1. C20H12N4NiS8 (P-1), at 2 GPa: rVV10 volume per atom 11.3 A^3/atom; vs lab value: C20H12N4NiS8 (P-1) at ambient pressure: volume 13.13 Å³/atom (293 K, diffraction)
2. MAX-phase Zr2InN, +0.5% uniaxial strain along [0001]: HSE06 volume per atom 17.3 A^3/atom
3. Bi1 In1 Se2 (Pm): PBEsol volume per atom 26.6 A^3/atom
4. Ag2 Cd1 S2 Se2 Si1 (C2), +1.6% uniaxial strain along [010], other dimensions held: r2SCAN electron effective mass 0.17 m_0
5. H5 Rb2 Ti1 (P4/mmm): r2SCAN magnetization M 0.12 Bohr magnetons per atom
6. Mn3 Ru1 Si4 Y2 (P-4m2): PBEsol (remark: without LO-TO splitting) highest phonon wavenumber at q = 0 (without LO–TO splitting) 431 1/cm
7. Cd2 Cu1 O4 Sn1 (Imm2): LDA (remark: doubtful: it relaxed to a cell whose proportions differ from the given one's by over 8%) volume per atom 13.3 A^3/atom
8. Al1 C2 Nb6 Sn1 (Fm-3m): r²SCAN+rVV10 D(E) averaged from about 0.2 eV below to about 0.2 eV above E_F 1.396 states/eV per atom